EV93 gives Ba3Se5Ti (I4/mcm, #140) (at the lattice parameters of Ba3SiSe5) a calculated lowest direct band-gap energy E_dir of 1.393 eV.
LDA gives ordered In0.75Ga0.25P (P3m1, #156) a calculated lowest direct band-gap energy E_dir of 0.401 eV. Experiment gives In0.75Ga0.25P (P63mc) a band gap of 1.6 eV (nanostructure, 10 K, photoluminescence assigned to band-to-band emission).
HSE06 predicts that Al3AsP2 (I-4m2, #119) has a calculated lowest direct band-gap energy E_dir of 2.623 eV.
GW (G0W0 from HSE06) gives AsCdGaS (R3m, #160) ((0001)-plane biaxial strain: +1%) a calculated lowest direct band-gap energy E_dir of 1.706 eV.
DD-RSH-CAM+SOC gives Ca2LaTaO6 (R-3) (on the lattice of Sr2LaTaO6) a calculated lowest direct band-gap energy E_dir of 6.591 eV.
DD-RSH-CAM gives MgO3Si (C2/m, #12) ((001) biaxial strain, ε_∥ = +2.4%, ε_⊥ = 0) a calculated lowest direct band-gap energy E_dir of 8.710 eV. In experiments on unstrained MgO3Si (enstatite, Pbca), the band gap is 8.8 eV (300 K, normal-incidence specular reflectance).
B3LYP predicts that BiNbO4 (Cmc21, #36) has a calculated lowest direct band-gap energy E_dir of 4.390 eV. In the lab, BiNbO4 (P-1) shows an optical gap of 3.36 eV (at an unstated temperature, by diffuse reflectance, on a polycrystal).
PBEsol gives Cd2Sn2S3Se (Cm) a calculated lowest direct band-gap energy E_dir of 1.423 eV.
HSE06 gives LiNbO3-type ZnSnO3 (R3c) a calculated lowest direct band-gap energy E_dir of 3.200 eV. Measurements on it find a band gap of 3.4 eV.
PBEsol predicts that Ag2BiCl6Tl (R3, #146) ((0001)-plane biaxial strain: +3%) has a calculated lowest direct band-gap energy E_dir of 2.547 eV.
LDA predicts that CdSSe2Zn2 (Imm2, #44) has a calculated lowest direct band-gap energy E_dir of 0.764 eV.
PBEsol+D3(BJ) predicts that Ga3S2SeTe3Tl3 (P1, #1) (at a pressure of 1 GPa) has a calculated lowest direct band-gap energy E_dir of 0.395 eV.
HISS predicts that S3Se5Sn3Ti (P3m1, #156) (uniaxially strained by +0.8% along [1-100]) (remark: doubtful: the cells may differ in a second way, such as a distortion that only some of them made, so their differences needn't come from the stated change) has a calculated lowest direct band-gap energy E_dir of 1.422 eV.
HSE06 gives AgCl6LuRb2 (Fm-3m, #225) a calculated lowest direct band-gap energy E_dir of 5.584 eV.
vdW-DF3-opt1 predicts that layered antiperovskite Br3Li7O2 (I4/mmm, #139) has a calculated lowest direct band-gap energy E_dir of 4.881 eV.
HSE06 predicts that ordered BaSe0.25Te0.75 (Cmmm, #65) ((001)-plane biaxial strain: +0.8%) has a calculated lowest direct band-gap energy E_dir of 2.377 eV.